| formula | space group | system | functional | remark | result | experimental value |
|---|---|---|---|---|---|---|
| LaF3 | P63/mmc | uniaxially strained by -1% along [0001] | DFT-PBEsol | - | a-axis lattice constant 4.132 Å; c 7.209 Å; density ρ 6.104 g/cm³; average nearest-neighbour interatomic distance 2.381 Å; smallest first-neighbour distance of fluorine 2.380 Å; distance from F to its farthest first-shell neighbor 2.682 Å | unstrained LaF3 (LaF3 type, P-3c1): density 5.93 g/cm³ (X-ray density from lattice constants, X-ray diffraction); unstrained LaF3 (P63/mmc): a = 4.148, c = 7.354 Å (diffraction) |
| SO2 | Aea2 | uniaxially strained by -2% along [010] | HSE06+D3 | - | volume per atom 18.8 A^3/atom | unstrained SO2 (Aea2): volume 18.45 Å³/atom (143 K, diffraction) |
| NbW2Ge2Si4 | Fmm2 | - | DFT-PBEsol | without LO-TO splitting | ω_max(Γ) 390 cm^-1 | - |
| Fe5SnAl4 | P4/mmm | - | SevenNet-l3i5 (machine-learned potential) | - | Hill shear modulus 81.82 GPa; Hill-averaged Young's modulus 212.5 GPa; elastic stiffness constant C11 271.0 GPa; elastic stiffness constant C12 128.9 GPa; elastic stiffness constant C13 134.1 GPa; elastic stiffness constant C33 246.1 GPa | - |
| RbCl2 | I4/mmm | biaxial ε∥ = +3%, (110) plane | PET-MAD-S 1.6 (machine-learned potential) | - | E_strain 5.591 meV/atom; avg. in-plane stress (+ = tension) 0.779 GPa | - |
| InAl7As7P | Cm | - | DFT (r2SCAN) | - | volume per atom 23.2 A^3/atom | - |
| HfNb3Co8Al4 | Pm-3m | - | DFT-PBEsol | - | E_form -0.45 eV atom⁻¹ | - |
| Ti2CuAl | P21/m | -1.2% uniaxial strain along [100] | PET-MAD-S 1.6 (machine-learned potential) | - | volume per atom 15.1 A^3/atom | - |
| AgYS2 | R3m | - | SCAN | - | harmonic mean of the directional hole effective masses 0.604 m_0; 50th-percentile optical transition energy 5.801 eV | - |
| Sr2Sn | Pnma | - | DFT (r2SCAN) | - | density ρ 4.245 g/cm³; average nearest-neighbour interatomic distance 3.383 Å; a-axis lattice constant 8.462 Å; lattice parameter b 5.381 Å; c 10.10 Å; mean Sn-site bond distance (CN = 9) 3.564 Å | density 4.29 g/cm³ (NiSiTi type, X-ray diffraction), a = 8.402, b = 5.378, c = 10.078 Å (experimental column, on the paper's own axes) |
| Xe | Im-3m | at 0.5 GPa | r2SCAN+D3(BJ) | - | volume per atom 55.7 A^3/atom | - |
| hexagonal GaS | - | - | r2SCAN+D3(BJ) | - | volume per atom 21.4 A^3/atom | volume 21.57 Å³/atom (diffraction) |
| Mg2YAsO6 | R3 | - | DFT (r2SCAN) | - | volume per atom 10.9 A^3/atom | - |
| K2PtBr6 | P4/mnc | - | rSCAN | doubtful | harmonic mean of the directional hole effective masses 1.200 m_0 | - |
| SbS2H | R3m | - | rMS-RPBEl | - | near-Fermi-level density of states (DOS, window half-width ≈ 0.2 eV) 0.625 states/eV per atom; average electron speed at the Fermi level 4.480 10⁵ m/s | - |
| CaGe2O5 | P-1 | +2% biaxial strain in the (010) plane | rigid-ion Morse (force field) | - | volume per atom 12.2 A^3/atom | unstrained CaGe2O5 (P-1): volume 11.35 Å³/atom (diffraction) |
| Pt4Ni3PdAu4Ga4 | I4mm | - | PET-OMat-S (machine-learned potential) | - | volume per atom 14.9 A^3/atom | - |
| PbZnO2 | P4mm | - | r2SCAN+rVV10 | - | density ρ 7.370 g/cm³; average nearest-neighbour interatomic distance 2.137 Å; a-axis lattice constant 3.972 Å; c 13.05 Å; mean Pb-site bond distance (CN = 4) 2.322 Å | - |
| SbBSe | R-3m | - | r2SCAN+rVV10 | - | elastic stiffness constant C33 69.29 GPa; elastic stiffness constant C44 11.62 GPa; νH 0.280 | - |
| Zn3Se2Te | I-4m2 | uniaxially strained by +1% along [100] | PBE0-1/3 | - | calculated lowest direct bandgap 3.168 eV; 50th-percentile optical transition energy 7.199 eV | - |
| PbIn2Te4 | I422 | - | DSH | - | calculated band-gap energy 1.16 eV | - |
| ZrFePt4 | F-43m | - | EAM (force field) | - | Hill shear modulus 53.60 GPa; Hill-averaged Young's modulus 147.8 GPa; elastic stiffness constant C11 278.1 GPa; elastic stiffness constant C12 166.6 GPa; elastic stiffness constant C44 52.21 GPa; νH 0.379 | - |
| GaNbO4 | P2/c | - | TASK | - | CBM effective mass 1.13 m_0 | - |
| ZnTa2O6 | C2 | +2.4% biaxial strain in the (001) plane | DFT-PBEsol | - | volume per atom 12.7 A^3/atom | unstrained ZnTa2O6 (Pbcn): volume 11.32 Å³/atom (diffraction) |